First-principles data

HSE06@PBE run on SnGeO2 (P4/nmm), -0.75% biaxial strain in the (001) plane finished: theoretical smallest valence-to-conduction band gap at the same k-point = 2.701 eV
PBE0@PBE run on MoWS3Te (P3m1) finished: theoretical smallest valence-to-conduction band gap at the same k-point = 2.472 eV
HSE06 hybrid DFT run on ZnSc2GeO6 (P-6m2) finished: theoretical smallest valence-to-conduction band gap at the same k-point = 1.448 eV
PBE+D3(BJ) run on ZnCdSSe (P3m1), under 1 GPa pressure finished: theoretical smallest valence-to-conduction band gap at the same k-point = 0.706 eV [experiment: Cd0.5Zn0.5S0.5Se0.5 (wurtzite, P63mc): band gap 2.45 eV (film, 300 K, optical transmission)]
HSE06 hybrid DFT run on GeBi2S2Te2, nanosheet finished: theoretical smallest valence-to-conduction band gap at the same k-point = 1.616 eV
PBE0@PBE run on wurtzite magnesium telluride (P6_3mc) finished: theoretical smallest valence-to-conduction band gap at the same k-point = 3.905 eV [experiment: band gap 3.49 eV (β, wurtzite, direct)]
LDA (VWN)+SOC run on CdCl2 (cadmium chloride) (R-3m), ε_biax = +1.5% in the (0001) plane finished: theoretical smallest valence-to-conduction band gap at the same k-point = 3.169 eV [experiment: unstrained CdCl2 (R-3m): band gap 6.4 eV (single crystal, near-normal-incidence reflectance)]
HSE06 hybrid DFT run on Ti2PbSrO6 (P4/mmm), (001) in-plane biaxial strain of +2.4%, no out-of-plane cell relaxation finished: theoretical smallest valence-to-conduction band gap at the same k-point = 3.262 eV
DFT (PBEsol) run on Cu5Na3O4 (Cm) finished: theoretical smallest valence-to-conduction band gap at the same k-point = 0.882 eV
HSE06@PBE run on NbLi3S4 (P-43m), ε_biax = +1.5% in the (001) plane finished: theoretical smallest valence-to-conduction band gap at the same k-point = 4.346 eV
HSEsol run on CsCl-type rubidium iodide finished: theoretical smallest valence-to-conduction band gap at the same k-point = 4.447 eV [experiment: RbI (Fm-3m): band gap 6.37 eV]
GLLB-SC run on Ge4SSe3 (P2_1), uniaxially strained by +1.2% along [010] finished: theoretical smallest valence-to-conduction band gap at the same k-point = 1.666 eV
GFN1-xTB (tight binding) run on ZrS2 (zirconium disulfide) (P2_1/c) finished: theoretical smallest valence-to-conduction band gap at the same k-point = 0.757 eV
PBE0@PBE run on GeP (germanium phosphide), nanosheet, both in-plane lattice constants changed by -1% finished: theoretical smallest valence-to-conduction band gap at the same k-point = 3.242 eV
HSE06 hybrid DFT run on PtS2 (platinum disulfide), nanosheet, at the lattice parameters of PtSe2 finished: theoretical smallest valence-to-conduction band gap at the same k-point = 2.211 eV
r2SCAN meta-GGA run on Ti2CaBaO6 (P4/mmm) finished: theoretical smallest valence-to-conduction band gap at the same k-point = 2.622 eV
r2SCAN meta-GGA run on BiSbS3, nanosheet, +0.75% in-plane uniaxial strain perpendicular to the shortest lattice vector finished: theoretical smallest valence-to-conduction band gap at the same k-point = 1.453 eV
DFT-LDA run on InBr (Cmcm), +2% uniaxial strain along [100] finished: theoretical smallest valence-to-conduction band gap at the same k-point = 0.853 eV [experiment: unstrained InBr (Cmcm): smallest direct gap 2.33 eV (2 K, polarised reflection)]
HSEsol run on AlN (aluminum nitride) (P6_3/mmc), uniaxially strained by +0.75% along [11-20] finished: theoretical smallest valence-to-conduction band gap at the same k-point = 6.482 eV [experiment: AlN (F-43m): smallest direct gap 5.93 eV (film, spectroscopic ellipsometry)]
HSE06@PBE run on Ca3ReH7 (P63/mmc) finished: theoretical smallest valence-to-conduction band gap at the same k-point = 2.417 eV
PBE+D4 run on Al4TeSe2S (P3m1) finished: theoretical smallest valence-to-conduction band gap at the same k-point = 1.204 eV
DFT (PBE) run on O3Br, nanosheet (remark: doubtful) finished: theoretical smallest valence-to-conduction band gap at the same k-point = 0.978 eV
DFT (PBE) run on ZrHf3O8 (P1) finished: theoretical smallest valence-to-conduction band gap at the same k-point = 4.003 eV
GLLB-SC run on SnGe4Te5 (Cm), uniaxially strained by -1.2% along [100] finished: theoretical smallest valence-to-conduction band gap at the same k-point = 0.432 eV
r2SCAN meta-GGA run on Ga4Al2P3As3 (P3m1), -0.5% uniaxial strain along [11-20] finished: theoretical smallest valence-to-conduction band gap at the same k-point = 1.237 eV
DFT (PBE) run on PbZrBa2O6 (P4/mmm), ε_biax = +3% in the (001) plane (remark: doubtful: the gap is so narrow that the bands may be crossed or inverted) finished: theoretical smallest valence-to-conduction band gap at the same k-point = 0.412 eV
B3LYP run on RbOH (rubidium hydroxide) (P2_1/m), ε_biax = +1.6% in the (001) plane finished: theoretical smallest valence-to-conduction band gap at the same k-point = 4.976 eV
WC run on Zn2SeTe (P3m1) finished: theoretical smallest valence-to-conduction band gap at the same k-point = 0.464 eV [experiment: ZnSe0.5Te0.5 (alloy, F-43m): band gap 2.12 eV]
GLLB-SC run on Sn3GeSi2N8 (Pm) finished: theoretical smallest valence-to-conduction band gap at the same k-point = 2.903 eV
DFT (PBEsol) run on AlGaO3 (Cm), ε_biax = -3% in the (010) plane finished: theoretical smallest valence-to-conduction band gap at the same k-point = 3.275 eV [experiment: AlGaO3 (alloy, R-3c): band gap 6.45 eV (film, XPS energy-loss onset)]
HSE06@PBE run on BeCl2 (beryllium chloride) (P-3m1), uniaxially strained by -1.6% along [1-100] finished: theoretical smallest valence-to-conduction band gap at the same k-point = 7.685 eV
HSE06@PBE run on GeSi2N4 (P2_1/m), uniaxially strained by +1% along [001] finished: theoretical smallest valence-to-conduction band gap at the same k-point = 5.049 eV